First-principles data

Formula & Symmetry & System & Theory & Atomic volume [Å^3/atom] & experiment \\
\hline
ordered Pb$_3$Cd$_{0.5}$Zn$_{0.5}$Se$_4$ & #10 & - & GFN1-xTB (tight binding) & 25.4 & - \\
ordered K$_{0.75}$Rb$_{0.25}$NaTe & #215 & - & PBEsol & 38.9 & - \\
cubic diamond (C) & - & - & r2SCAN & 5.7 & volume = 5.67 Å³/atom (diffraction) \\
ordered In$_{0.6}$Ga$_{0.4}$P$_{0.2}$Sb$_{0.8}$ & #160 & - & PET-OMAD-S (machine-learned potential) & 30.2 & - \\
AlGa$_2$N$_4$Y & #156 & - & PBEsol & 12.6 & - \\
cinnabar-type HgO & - & +1.5% uniaxial strain along [1-100] & r2SCAN+D3(BJ)-ATM & 16.5 & unstrained HgO (Imm2): volume = 16.13 Å³/atom (diffraction) \\
MgNiPCl & I-4m2 & - & MACE-MPA-0 (machine-learned potential) & 18.3 & - \\
diamond cubic Si & - & - & LAK & 20.4 & volume = 20.02 Å³/atom (300 K, diffraction) \\